First-principles data

formula & symmetry & case & measured & method & theoretical electronic band gap [eV] \\
\hline
Ce4 O10 Pu1 & I4/mmm & - & - & DFT (r2SCAN) & 1.0 \\
Tl2Hg3S4 & C2/c & on the r2SCAN+rVV10 structure & optical gap 2.05 eV (at an unstated temperature) & G0W0 from r2SCAN, plus r2SCAN's shift by spin-orbit coupling & 2.5 \\